Simulation summary

Q: What does GGA-PBE give for Ga4AlP3As2 (Imm2)?
A: The formation energy is -0.43 eV/atom.

Task: estimate the GGA-PBE result for Ga2ScAlO6 (Cm) (remark: doubtful).
Answer: hole mass (harmonic mean over directions) 4.808 m_e

Q: What does r²SCAN give for the B-tantalum pentoxide (001) surface (13.4 Å slab)?
A: The electron affinity is 5.50 eV.
When Ta2O5 (phase not stated) is measured, the electron affinity is 3.3 eV.

Q: What does PBE0@PBE give for the (100) surface of MgSb2O6 (P42/mnm) (9.5 Å film)?
A: The calculated smallest direct gap is 4.230 eV.
In the lab, bulk MgSb2O6 (P42/mnm) shows an optical gap of 4.05 eV (the middle of three measurements from 3.86 to 4.3 eV, at an unstated temperature).

Q: What does HSE06@PBE give for the (11-20) surface of InAlN2 (R3m) (6.7 Å film)?
A: The ionization potential is 6.07 eV.

Task: estimate the GGA-PBE result for rhombohedral sodium niobate (R3c).
Answer: volume 12.4 Å³/atom
Measurements on it find a volume of 11.93 Å³/atom (84 K, diffraction).

Q: What does GGA-PBE give for the GaHg (001) surface (P213) (8.6 Å slab)?
A: The mean distance to the nearest neighbour is 2.761 Å, the distance between the film's outermost nuclei is 6.454 Å and the shortest distance between two atoms is 2.653 Å.

Q: What does PBE+D3(BJ) give for ordered Mo0.5W0.5Se3 (P4cc) (remark: doubtful: the cell and its end members may not have kept one structure)?
A: The energy of mixing from WSe3 and MoSe3 in the P4/ncc structure is -0.667 meV/atom.

Q: What does LDA give for the ClCsITl (110) surface (P4mm) (6.8 Å slab) (remark: doubtful: it includes the strain energy of another functional's geometry)?
A: The surface energy is 0.12 J/m2.

Q: What does LDA give for the CNbPTa (11-20) surface (P-6m2) (8.1 Å slab)?
A: The work function is 4.72 eV.

Q: What does r²SCAN give for Hf2Zr2WC5 (R-3m)?
A: The density of states within about 0.4 eV of the Fermi level is 0.202 states/eV per atom.

Q: What does GGA-PBE give for the Pb4S5Sn (100) surface (I4/mmm) (4.2 Å slab)?
A: The ionization potential is 4.76 eV.

Q: What does GGA-PBE give for the (11-20) surface of InPb (R-3m) (10.5 Å film)?
A: The density of states within about 0.2 eV of the Fermi level is 0.503 states/eV per atom.

Task: estimate the SevenNet-0 (machine-learned potential) result for neutral v_Co in B20 cobalt monosilicide (P213) (supercell of 32 atoms, under cobalt-rich conditions).
Answer: formation energy 1.27 eV

Q: What does PET-OMAD-S (machine-learned potential) give for Ge substituting for Ti in rutile TiO2 (P42/mnm) (1 in 8)?
A: The substitution energy is 4.34 eV.

Task: estimate the WC result for Pt_Pd (next to 3 Li, 1 Na and 8 Pd) in ordered Na0.5Li0.5Pd3 (C2/m) (biaxial ε∥ = +2% on (001) ≡ {101}_tet, 16.7% Pt).
Answer: density of states within about 0.4 eV of the Fermi level 0.973 states/eV per atom